Calculated properties

Task: estimate the r²SCAN result for the neutral point defect V_W (8-fold site) in orthorhombic NbW3 (#65) (36-atom supercell).
Answer: DOS within ~0.4 eV of E_F 0.552 states/eV per atom

Q: What does GGA-PBE give for a freestanding sheet of ReMoW2S8?
A: The DOS within ~0.4 eV of E_F is 0.265 states/eV per atom.

Q: What does GGA-PBEsol give for the neutral point defect V_Zr (site 1 of 3) in monoclinic ordered Hf0.25Zr0.75N (#12) (32-atom supercell)?
A: The DOS within ~0.4 eV of E_F is 0.252 states/eV per atom.

Q: What does GGA-PBEsol give for cubic Co2FeAl (#225)?
A: The DOS within ~0.4 eV of E_F is 0.448 states/eV per atom and the largest single-site spin moment (m_max) is 2.694 μ_B.
When CoFe0.5Al0.5 (Pm-3m) is measured, the ordered moment is 2.68 μB (film, 10 nm, for Fe, 300 K, XMCD sum rules).